Calculations on ordered Mg1.5Cd0.5Cu3Ga (P3m1) with PBEsol yield an atomic volume of 14 Å^3/atom.

Calculations on Se3 Y1 Zr1 (P2_1/m) with r2SCAN+SOC yield an atomic volume of 24 Å^3/atom.

With r2SCAN, we obtain for tetragonal perovskite SnTiO3 (P4mm) an atomic volume of 13 Å^3/atom.

With r2SCAN, we obtain for Ca5Ag (P4/mmm) an atomic volume of 37 Å^3/atom.

With PET-OMat-S (machine-learned potential), we obtain for P1 Rh1 Y1 (I4_1md) an atomic volume of 19 Å^3/atom.

Calculations on Ag3 Au1 Rh2 Zn6 (I4mm) with r2SCAN+SOC yield an atomic volume of 15 Å^3/atom.

With PBEsol, we obtain for Ba2 Cu2 O1 S3 (Fmmm) an atomic volume of 21 Å^3/atom.

Calculations on ordered In0.4Al0.6P0.4As0.6 (C2) with PET-OMAD-S (machine-learned potential) yield an atomic volume of 24 Å^3/atom.

Calculations on Al4SiN2S (Fmm2) with PET-OMat-S (machine-learned potential) yield an atomic volume of 15 Å^3/atom.

Calculations on epsilon-Fe2N-type W2C with r2SCAN yield an atomic volume of 12 Å^3/atom.

As measured, UPt3 (P63/mmc) has a volume of 17.62 Å³/atom (diffraction). With LDA, we obtain for Ni3Sn-type UPt3 an atomic volume of 17 Å^3/atom.

Calculations on Co5 Rh2 Ru2 (Imm2) with r2SCAN yield an atomic volume of 12 Å^3/atom.

Calculations on CuAu5Ag2In6Sn2 (Fmm2) with PBEsol yield an atomic volume of 20 Å^3/atom.

With PBEsol, we obtain for Ru2Co3Ni (P3m1) an atomic volume of 12 Å^3/atom.

Calculations on ordered Zn0.8Cd0.2S0.8Se0.2 (I-4) with r2SCAN yield an atomic volume of 21 Å^3/atom.

With MACE-MPA-0 (machine-learned potential), we obtain for Al6N5As (P31m) an atomic volume of 12 Å^3/atom.